DFT results

Task: estimate the EAM (force field) result for orthorhombic ordered TaMo1.5W1.5 [Pmmn, no. 59] (superlattice period 2 + 2).
Answer: cell volume per atom 16 A^3/atom

Task: estimate the r2SCAN meta-GGA result for monoclinic Au2Cd2Cu2Pd [Pm, no. 6] (superlattice period 2 + 2).
Answer: cell volume per atom 17 A^3/atom

Q: What does DFT (PBEsol) give for tetragonal Ga2Nb2TaW [P4mm, no. 99] (superlattice period 2 + 2)?
A: The cell volume per atom is 16 A^3/atom.

Task: estimate the DFT-LDA result for tetragonal GeSSe [P-4m2, no. 115] (superlattice period 2 + 2).
Answer: cell volume per atom 22 A^3/atom

Q: What does HSE06 hybrid DFT give for orthorhombic Al2Se3 [Imm2, no. 44]?
A: The cell volume per atom is 25 A^3/atom.
Measurements on Al2Se3 (Cc) find a volume of 24.63 Å³/atom (diffraction).

Task: estimate the SG4 result for tetragonal CaRhSi [P4/nmm, no. 129].
Answer: cell volume per atom 19 A^3/atom

Task: estimate the rigid-ion Morse (force field) result for Ba2ZrTiO6 [P4mm] (1 + 1 superlattice) (remark: doubtful).
Answer: cell volume per atom 14 A^3/atom

Q: What does r2SCAN meta-GGA give for CaSeO4 [I41/a]?
A: The cell volume per atom is 12 A^3/atom.

Task: estimate the HSE06 hybrid DFT result for Nb2IrPtSi2 [Pmc21] (1 + 1 superlattice).
Answer: cell volume per atom 15 A^3/atom

Q: What does r2SCAN meta-GGA give for cubic Mo4TaTi [F-43m, no. 216]?
A: The cell volume per atom is 17 A^3/atom.

Q: What does MACE-MPA-0 (machine-learned potential) give for monoclinic BrClILa [Pm, no. 6] (superlattice period 3 + 3)?
A: The cell volume per atom is 33 A^3/atom.

Q: What does SCAN give for cubic AuHfIn [F-43m, no. 216]?
A: The cell volume per atom is 22 A^3/atom.

Q: What does r²SCAN+rVV10 give for orthorhombic NiRhTa2 [Pmm2, no. 25] (superlattice period 3 + 3)?
A: The cell volume per atom is 15 A^3/atom.

Task: estimate the PET-OMat-S (machine-learned potential) result for hexagonal CoCrSi [P63/mmc, no. 194].
Answer: cell volume per atom 11 A^3/atom

Task: estimate the HSE06 hybrid DFT result for monoclinic F2SSeY2 [P2/m, no. 10] (superlattice period 1 + 1).
Answer: cell volume per atom 20 A^3/atom

Q: What does MS2 give for NiAs-type MgTe [P63/mmc, no. 194]?
A: The cell volume per atom is 26 A^3/atom.
Measurements on MgTe (P63mc) find a volume of 32.42 Å³/atom (diffraction).

Q: What does MACE-MPA-0 (machine-learned potential) give for rhombohedral Al2Co2Ti [R3m, no. 160]?
A: The cell volume per atom is 13 A^3/atom.

Task: estimate the DFT (PBEsol) result for tetragonal CaNa2Sb2Sr [P-4m2, no. 115] (superlattice period 4 + 4).
Answer: cell volume per atom 34 A^3/atom

Task: estimate the r2SCAN meta-GGA result for orthorhombic GeNiTi [Pnma, no. 62].
Answer: cell volume per atom 14 A^3/atom

Q: What does MACE-MPA-0 (machine-learned potential) give for orthorhombic GeTi [Pnma, no. 62]?
A: The cell volume per atom is 16 A^3/atom.

Q: What does PET-OMat-S (machine-learned potential) give for orthorhombic AlCo2GaGe2 [Pmc21, no. 26] (superlattice period 1 + 1)?
A: The cell volume per atom is 15 A^3/atom.

Q: What does BEEF-vdW give for CaC2-type BaO2?
A: The cell volume per atom is 17 A^3/atom.
In the lab, it shows a volume of 16.52 Å³/atom (diffraction).

Q: What does PET-OMat-S (machine-learned potential) give for triclinic CaGeMgN4Si [P1, no. 1] (superlattice period 2 + 2)?
A: The cell volume per atom is 12 A^3/atom.

Task: estimate the TPSS result for zinc-blende NSc.
Answer: cell volume per atom 15 A^3/atom
Experiment gives NSc (Fm-3m) a volume of 11.46 Å³/atom (diffraction).

Q: What does HSE06 hybrid DFT give for tetragonal GeNb5RuSi [P-4m2, no. 115] (superlattice period 2 + 2)?
A: The cell volume per atom is 16 A^3/atom.

Q: What does DFT (PBEsol) give for trigonal B2C2LiNa [P-3m1, no. 164] (superlattice period 3 + 3)?
A: The cell volume per atom is 8 A^3/atom.

Q: What does DFT (PBEsol) give for tetragonal Cu3Pt [I4/mmm, no. 139]?
A: The cell volume per atom is 12 A^3/atom.

Q: What does PET-OMat-S (machine-learned potential) give for monoclinic Ag2Sb2SeTe [P21/c, no. 14] (superlattice period 2 + 2)?
A: The cell volume per atom is 32 A^3/atom.

Task: estimate the DFT (PBEsol) result for hexagonal BaClHO [P63mc, no. 186].
Answer: cell volume per atom 21 A^3/atom

Q: What does MACE-MPA-0 (machine-learned potential) give for tetragonal CoCr6Rh [P-4m2, no. 115] (superlattice period 2 + 2)?
A: The cell volume per atom is 12 A^3/atom.

Q: What does r2SCAN meta-GGA give for tetragonal BiCd2Cs2Sb [P4mm, no. 99]?
A: The cell volume per atom is 38 A^3/atom.

Task: estimate the HSEsol result for orthorhombic IrO3Sr [Cmcm, no. 63].
Answer: cell volume per atom 12 A^3/atom